| Crystal | Symmetry | Theory | Result | observed |
|---|---|---|---|---|
| intermetallic CeNi2Al3 | P6/mmm, no. 191 | HSEsol | spin moment of Ce 0.96 μB | - |
| Ce3Ga3Ge2O10S3 | P-62c, no. 190 | vdW-DF-cx | spin moment of Ce 0.91 μB | - |
| filled skutterudite CeFe4P12 | Im-3 | r2SCAN+D4 | spin moment of Ce 0.00 μB | - |
| cerium cobalt boride CeCo3B2 | P6/mmm, no. 191 | HSEsol | spin moment of Ce 0.90 μB; spin moment of Co 1.20 μB | - |
| intermetallic CePt2 | Fd-3m, no. 227 | LAK | spin moment of Ce 1.09 μB | - |
| CeRu4Sb12 | Im-3 | r2SCAN+D4 | spin moment of Ce 1.04 μB | - |
| Ce3Al | P63/mmc | vdW-DF2 | spin moment of Ce 0.97 μB | - |
| C15 Laves phase CeIr2 | - | rev-vdW-DF2 | spin moment of Ce 0.00 μB | - |
| Tl2CeP2S7 | P21/c, no. 14 | r2SCANh | spin moment of Ce 0.99 μB | - |
| monazite CePO4 | - | revPBE | spin moment of Ce 0.95 μB | - |
| intermetallic CeIn3 | Pm-3m, no. 221 | r2SCAN | spin moment of Ce 0.98 μB | ordered moment 0.65 μB (AuCu3 type, for Ce) |
| cerium copper silicide CeCu2Si2 | I4/mmm, no. 139 | r2SCAN0 | spin moment of Ce 0.99 μB | ordered moment 0.1 μB (for Ce, spin-density wave, stoichiometric, approximate, neutron scattering) |
| intermetallic CeCoIn5 | P4/mmm, no. 123 | vdW-DF3-opt2 | spin moment of Ce 0.74 μB; spin moment of Co 0.01 μB | - |
| cerium nickel carbide CeNiC2 | Amm2, no. 38 | RPBE | spin moment of Ce 0.52 μB | ordered moment 0.25 μB (orthorhombic CeNiC2 type, for Ce, neutron diffraction) |
| CeRu2Si2 | I4/mmm | vdW-DF-cx | spin moment of Ce 0.00 μB | - |
| tetragonal CeC2 | I4/mmm, no. 139 | RPBE | spin moment of Ce 0.00 μB | ordered moment 1.74 μB (for Ce, 5 K, neutron powder diffraction) |
| NaCeP2Se6 | P21/c, no. 14 | r2SCANh | spin moment of Ce 1.00 μB | - |
| cerium osmium phosphide CeOs4P12 | Im-3, no. 204 | BEEF-vdW | spin moment of Ce 0.00 μB | - |
| cerium rhodium arsenide CeRhAs | Pnma, no. 62 | vdW-DF2 | spin moment of Ce 0.65 μB | - |
| rock-salt CeN | - | r2SCAN+D3 | spin moment of Ce 0.57 μB | - |
| cerium telluride CeTe3 | Cmcm, no. 63 | rVV10 | spin moment of Ce 0.81 μB | - |
| cesium cerium cadmium selenide CsCeCdSe3 | Cmcm, no. 63 | B3LYP | spin moment of Ce 1.00 μB | - |
| cerium vanadium oxide CeVO4 | I41/amd, no. 141 | revTPSS | spin moment of Ce 0.75 μB | - |
| CeMoO4Cl | Pc, no. 7 | vdW-DF3-opt2 | spin moment of Ce 0.64 μB; spin moment of Mo 0.02 μB | - |